As measured, MgF2 (P42/mnm) has a static permittivity of 5 (bulk value). When rutile magnesium fluoride (P4₂/mnm) is calculated with r2SCAN meta-GGA, the low-frequency dielectric constant is 5.1.
We ran DFT (PBEsol) on Ga₇N₃As₃Sb (Imm2) (+1% uniaxial strain along [100]) and found that its calculated energy band gap is 0.00 eV.
We ran HSE06+D3 on ZrSn2PtSe8 (P2/m) (at 2 GPa) and found that its unit-cell edge length a is 5.955 Å, its lattice constant b is 7.384 Å, its unit cell dimension c is 6.521 Å, its ρ is 6.692 g/cc, its avg. NN distance r_NN is 2.576 Å and its shortest Se–neighbor distance in the first coordination shell is 2.484 Å.
We ran HSE06 hybrid DFT on MnSnSb₂O₈ (Cmmm) (remark: not the ground state) and found that its magnetic moment is 0.42 μB/atom.
We ran HISS on Pd₂NiSn₄ (R-3m) (+1.5% uniaxial strain along [1-100]) and found that its DOS within ~0.2 eV of E_F is 0.270 states/eV per atom, its E(ε) − E(0) is 1.092 meV atom⁻¹ and its stress along the uniaxial loading direction (positive for tension) is 1.024 GPa.
We ran r2SCAN meta-GGA on BeHg2Se2Te (P3m1) and found that its bulk modulus B is 52 GPa.
We ran HSE06+D3(BJ) on Ge₃SSe₃Te₂ (P3m1) (-2.4% biaxial strain in the (0001) plane) and found that its calculated energy band gap is 0.00 eV.
When indium niobate (P-1) is calculated with r2SCAN meta-GGA, the energy relative to the P2/c ordering is 63.00 meV atom⁻¹.
When Pt₂FeCo (Imm2) is calculated with HSEsol, the DOS within ~0.2 eV of E_F is 0.425 states/eV per atom, the spin polarization near the Fermi level is -40.35 % and the highest spin magnetic moment among all atomic sites is 3.453 Bohr magnetons.
When Rb₂LaYO₄ (P2/m) is calculated with DFT (PBEsol), the average electron effective mass is 0.63 m₀.
When PbRhF6 (R-3) is calculated with SevenNet-l3i5 (machine-learned potential) (remark: without LO-TO splitting), the ω_max(Γ) is 498 1/cm.
We ran TM on KHCl₂ (I4/mcm) (remark: doubtful) and found that its hole conductivity effective mass (directional harmonic mean) is 1.364 m₀.
Measurements on unstrained WO3 (P21/c) find a bulk modulus of 27 GPa. When tungsten trioxide (R-3c) (on the lattice of TeO3) is calculated with r2SCAN meta-GGA, the bulk modulus B is 100 GPa.
We ran r2SCAN meta-GGA on Ta₅C₄N (R-3m) and found that its ρ is 14.55 g/cc, its avg. NN distance r_NN is 2.210 Å, its unit-cell edge length a is 3.146 Å and its average of the 6 shortest interatomic distances from the Ta site is 2.226 Å.
We ran DFT (PBEsol) on LiNbCoAl (F-43m) (remark: doubtful) and found that its average ε_∞ is 28.24 and its long-wavelength index of refraction (isotropic average) is 5.314.
We ran MACE-MPA-0 (machine-learned potential) on CuAu₂Sn₄ (C2/m) and found that its bulk modulus B is 58 GPa.
We ran DFT (PBEsol) on ZnN₆ (C2) (at 2 GPa) and found that its V/N is 12.8 Å3/atom.
We ran DFT (PBEsol) on LiLu₂RuO₆ (C2/m) (on the lattice of LiLa2RuO6) and found that its magnetic moment is 0.29 μB/atom.
We ran HSE06 hybrid DFT on MgZn₂Cl₆ (C2/m) (-2.25% biaxial strain in the (001) plane) and found that its average electron effective mass is 0.41 m₀.
We ran EV93 on Bi₂CuAgO₄ (P-6m2) and found that its average ε_∞ is 6.099 and its long-wavelength index of refraction (isotropic average) is 2.470.
Experiment gives Hf (P63/mmc) a volume of 22.35 Å³/atom (diffraction). When hafnium (R-3m) is calculated with r2SCAN meta-GGA, the V/N is 22.3 Å3/atom.
We ran PET-OMat-S (machine-learned potential) on ordered In₀.₇₅Al₀.₂₅P₀.₇₅As₀.₂₅ (Amm2) and found that its V/N is 25.6 Å3/atom.
When Mg₂ZnSe₂Te (I-4m2) (+3.38% shear strain between [100] and [001]) is calculated with GW (G0W0 from r²SCAN), the calculated smallest direct gap is 3.170 eV.
When Co₂RhNi₂Al₅ (Amm2) is calculated with r2SCAN meta-GGA, the V/N is 11.9 Å3/atom.